Computed values

GGA-PBEsol run on emplectite CuBiS2 finished: V/N = 21 Å^3/atom [experiment: volume = 21.81 Å³/atom (diffraction)]
PET-OMat-S (machine-learned potential) run on intermetallic NbMn in R-3m finished: V/N = 15 Å^3/atom
GGA-PBEsol run on ordered Sn0.5Si0.5O2 in Cmmm finished: V/N = 10 Å^3/atom
r2SCAN+D3(BJ) run on indium gallium selenide In5GaSe6 in Cm finished: V/N = 29 Å^3/atom